{"compound": "ordered Ge₀.₁₂₅Si₀.₈₇₅C", "space_group": "R3m", "system": "ε_[0001] = -2%, uniaxial", "method": "GFN1-xTB (tight binding)", "mean electron mass [m_e]": 0.61}
{"compound": "B2 YZn", "space_group": "Pm-3m", "method": "r²SCAN", "volume [Å³/atom]": 23, "lab value": "volume = 22.56 Å³/atom (diffraction)"}
{"compound": "Ni3Sn", "space_group": "R-3m", "system": "on the lattice of Ni3Fe", "method": "PBE", "net moment [μB/atom]": 0.2}
{"compound": "Zn₃SeTe₂", "space_group": "P3m1", "system": "under biaxial strain of +1% in the (0001) plane", "method": "HSE06@PBE", "calculated band gap [eV]": 1.5}
{"compound": "NbMo", "space_group": "Pm-3m", "method": "PBEsol", "density [g/cm³]": 9.645, "mean distance to the nearest neighbour [Å]": 2.764, "lattice constant a [Å]": 3.192, "mean distance from the Mo site to its 12 nearest neighbours [Å]": 2.907}
{"compound": "rock-salt ScSb", "space_group": "Fm-3m", "system": "+2% uniaxial strain along [001]", "method": "LDA", "lowest optical phonon at the zone centre (negative if imaginary) [cm⁻¹]": 202.5}
{"compound": "TiMoCN", "space_group": "P3m1", "method": "WC", "density of states within about 0.2 eV of the Fermi level [states/eV per atom]": 0.877, "mean Fermi velocity [10⁵ m/s]": 2.575}
{"compound": "TaWCSi", "space_group": "R3m", "method": "PET-OMat-S (machine-learned potential)", "energy of formation [eV/atom]": -0.1}
{"compound": "W3MoS5Se3", "space_group": "Pm", "system": "at 8 GPa", "method": "GFN1-xTB (tight binding)", "remark": "doubtful", "mean electron mass [m_e]": 0.67}
{"compound": "rhenium iron germanide (ReFe₃Ge₈)", "space_group": "C222", "method": "LDA", "density of states within about 0.4 eV of the Fermi level [states/eV per atom]": 0.576, "spin polarisation near the Fermi level [%]": -21.53, "largest spin moment on one atom [μB]": 1.401}
{"compound": "ordered W₀.₂₅Mo₀.₇₅O₃", "space_group": "Pm", "system": "under biaxial strain of +1.2% in the (001) plane", "method": "B3LYP", "calculated smallest direct gap [eV]": 4.108}
{"compound": "intermetallic PtHg₂GaPb₂", "space_group": "R-3m", "system": "+3% [0001]/[11-20] shear strain", "method": "PBE", "density of states within about 0.2 eV of the Fermi level [states/eV per atom]": 0.380, "energy relative to the unstrained cell [meV/atom]": 0.969, "shear stress [GPa]": 0.404}
{"compound": "hafnium niobium nitride (Hf₄NbN₅)", "space_group": "I4/mmm", "system": "under biaxial strain of +4.5% in the (001) plane", "method": "PET-OMat-S (machine-learned potential)", "volume [Å³/atom]": 12}
{"compound": "WZ AlAs", "system": "under biaxial strain of +1% in the (0001) plane", "method": "PBE", "strain normal to the (0001) plane [%]": -0.430}
{"compound": "Ba2HfMnO6", "space_group": "P4/mmm", "method": "PET-OMat-S (machine-learned potential)", "remark": "not the ground state", "volume [Å³/atom]": 14}
{"compound": "Cd2PI", "space_group": "P3m1", "system": "+3% uniaxial strain along [11-20]", "method": "PBE", "remark": "doubtful: the gap is so narrow that the bands may be crossed or inverted", "calculated smallest direct gap [eV]": 0.029}